Simulation summary

1. alpha-GeSe (Pnma), two-dimensional structure, number of layers: 3: HSE06@PBE ionization potential 4.82 eV; vs experiment: GeSe (orthorhombic layered, Pnma): ionisation energy = 5.48 eV (XPS)
2. (3 1 1) face-centered cubic Au surface, 3.7 Å thick film: EAM (force field) surface energy σ 1.88 J/m^2; vs experiment: Au (Fm-3m): mean surface energy = 1.4 J/m² (solid-vapor)
3. Ni$_3$Zn (Pm-3m): AM05 N(E) within ~0.4 eV of E$_F$ 1.259 states/eV per atom, spin polarization P close to the Fermi level -38.55 %, highest spin magnetic moment among all atomic sites 0.448 μB
4. (1 0 0) Mg$_2$SnSiN$_4$ surface (I-4), 11.8 Å thick film: PW91 work function 5.13 eV
5. HfTaTe$_4$ (P2/m): rev-vdW-DF2 N(E) within ~0.4 eV of E$_F$ 0.497 states/eV per atom
6. GeSiCSn (P3m1), Sn-site Sb, 1 out of 9: DFT (LDA) (remark: doubtful: it includes the strain energy of another functional's geometry) substitution energy 1.46 eV
7. K$_2$PdCl$_6$ (Fm-3m): DFT-PBE unit cell dimension a 9.951 Å; vs experiment: a = 9.76 Å (cubic)
8. HgPbS$_2$ (P4/mmm): WC N(E) within ~0.4 eV of E$_F$ 0.217 states/eV per atom
9. (11-20) CsNiCl$_3$ surface (P6$_3$/mmc), 7.1 Å thick film: vdW-DF2 ionization potential 5.46 eV
10. ordered InSe$_{0.5}$S$_{0.5}$ (P4/mmm): DFT-r2SCAN N(E) within ~0.4 eV of E$_F$ 0.422 states/eV per atom, frequency of the highest optical mode at Γ in the computed cell 173.9 cm-1, mixing energy relative to InSe and InS in the Fm-3m structure 8.847 meV atom⁻¹
11. (0 0 1) CoPt surface (Pmma), 4.6 Å thick film: MEAM (force field) surface energy σ 1.96 J/m^2
12. (1 1 1) fcc Ni surface, 10.0 Å thick film: DFT-PBEsol average nearest-neighbor distance ⟨d$_{NN}$⟩ 2.432 Å, film thickness t from the outermost nuclear positions 7.945 Å, shortest nearest-neighbor distance 2.428 Å
13. H$_2$Al$_2$SO$_3$, two-dimensional structure: DFT-PBEsol (remark: doubtful) ionization potential 2.82 eV
14. (11-20) trigonal Ti$_2$C surface (R-3m), 4.6 Å thick film: DFT-PBE average nearest-neighbor distance ⟨d$_{NN}$⟩ 2.037 Å, film thickness t from the outermost nuclear positions 3.009 Å, shortest nearest-neighbor distance 2.015 Å
15. Cd5STe4 (R3m), (11-20) surface, 6.9 Å film: DFT-PBE EA 3.95 eV
16. MgScGaSnN$_4$ (Pm), N-site C (next to 1 Ga, 2 Mg and 1 Sn), +3.6% biaxial strain in the (100) plane (indexed on the ordered cell), 1 in 16: DFT-PBEsol unit cell dimension a 5.198 Å, cell length b 3.491 Å, unit-cell parameter c 6.116 Å, ⟨d$_{NN}$⟩ (dopant site, 4-fold coordination) 2.106 Å, per-atom volume change ΔV/V$_0$ 1.348 %
17. Pd (Fm-3m): WC+SOC (remark: doubtful) N(E) within ~0.4 eV of E$_F$ 1.594 states/eV per atom
18. (0 0 1) body-centered cubic Mo surface, 6.3 Å thick film: DFT-PBEsol N(E) within ~0.2 eV of E$_F$ 1.444 states/eV per atom
19. Sn2SiGe3 (Imm2), (100) surface, 6.3 Å film, hydrogen-capped: DFT-r2SCAN EA 3.69 eV
20. TiSnS$_4$ (C2/m), two-dimensional structure, 1L: DFT (LDA) computed band gap 0.00 eV
21. ordered PtS$_{0.5}$Se$_{1.5}$ (P3m1), Se-site Sb (site 1 of 6), 1 out of 18: DFT-r2SCAN (remark: doubtful: the average over energy may be far from the value at the Fermi level itself, and can even change the other way) N(E) within ~0.4 eV of E$_F$ 0.190 states/eV per atom
22. Si-II, neutral interstitial H atom, cell size N$_{atoms}$ = 32: DFT-PBEsol (remark: doubtful: the k-mesh, or the interpolation on it, may be too coarse) N(E) within ~0.4 eV of E$_F$ 0.385 states/eV per atom
23. NaCu$_2$ (Fd-3m), Na-site Zr, 1 out of 8: MACE-MPA-0 (machine-learned potential) substitution energy -0.05 eV
24. PdNiGeSi (Pmn21), (100) surface, 5.2 Å film: DFT-PBEsol surface energy σ 1.56 J/m^2
25. (11-20) hexagonal GaP surface, 9.6 Å thick film: HSE06@PBE EA 3.64 eV; vs experiment: GaP (zincblende, F-43m): electron affinity = 3.65 eV (300 K)
26. TaMoCN (P3m1), N-site O (next to 6 Mo), 12.5% O substitution: DFT-r2SCAN N(E) within ~0.4 eV of E$_F$ 0.338 states/eV per atom
27. (0 0 1) scheelite-type YAsO$_4$ surface (I4$_1$/a), 5.6 Å thick film: DFT-PBEsol computed band gap 3.77 eV
28. LiAgTaNbO$_6$ (R3): SevenNet-l3i5 (machine-learned potential) Θ$_D$ (elastic) 331.6 K
29. (0 0 1) CrB-type TaB surface, 7.9 Å thick film: DFT-r2SCAN work function 3.62 eV; vs experiment: TaB (Cmcm): work function = 2.9 eV
30. Mg$_2$GeSiO$_6$ (R3), Ge-site Fe, 1 out of 4: DFT-PBE total magnetic moment per cell 1.999 μB, highest spin magnetic moment among all atomic sites 1.745 μB
31. TiW$_2$ (C2/m): DFT-r2SCAN N(E) within ~0.2 eV of E$_F$ 0.873 states/eV per atom
32. (11-20) Mg$_2$AsI surface (R3m), 11.0 Å thick film: PET-OMAD-S (machine-learned potential) surface energy σ 0.32 J/m^2